DFT results

LDA gives Ca₃ZnO₄ (Pm3̄m, No. 221) a lowest optical phonon frequency at Γ (imaginary shown as negative) of -171.2 cm^-1.
r²SCAN gives Sr2TiSnO6 (P4/mmm) a calculated smallest valence-to-conduction band gap at the same k-point of 2.782 eV.
optB88-vdW gives CdI2-type platinum diselenide (remark: doubtful: it relaxed to a cell whose proportions differ from the given one's by over 8%; without LO-TO splitting) an ω_max(Γ) of 216 cm^-1.
Stillinger-Weber (force field) gives CdZnSe2 (Pmc21) a lowest optical phonon frequency at Γ (imaginary shown as negative) of 69.29 cm^-1.
PBEsol gives PdCoNi₆ (P4/mmm, No. 123) an average DOS within approximately ±0.2 eV of the Fermi level of 1.359 states/eV per atom, an electron spin polarization in an energy window around EF of -74.04 % and a largest atomic spin magnetic moment of 1.812 μ_B.
r²SCAN predicts that argutite (germanium dioxide) has a C33 of 613.6 GPa, a C44 of 161.4 GPa, a ν (Hill average) of 0.265, a polycrystalline longitudinal sound velocity of 8.750 km s⁻¹, a transverse wave speed cT in a polycrystalline solid of 4.946 km s⁻¹ and a ΘD (elastic) of 775.7 K. When GeO2 (P42/mnm) is measured, the C33 is 599.4 GPa (single crystal, ultrasonics), the C44 is 161.5 GPa (rutile structure, 298 K), the Poisson's ratio is 0.26 (tetragonal, isotropic average), the longitudinal speed of sound is 8.56 km/s (rutile, 293 K, Hill average of single-crystal elastic constants, ultrasonic pulse), the transverse speed of sound is 4.9 km/s (rutile, 298 K) and the Debye temperature is 870 K (tetragonal).
PBE gives ReO3-type tungsten trioxide (+1.5% [111] uniaxial strain) a calculated smallest valence-to-conduction band gap at the same k-point of 1.634 eV. In the lab, unstrained WO3 (P21/c) shows a smallest direct gap of 3.5 eV (direct optical gap, photoelectrochemical).
PBEsol gives SiH4 (Cmcm) a volume per atom of 7 A^3/atom.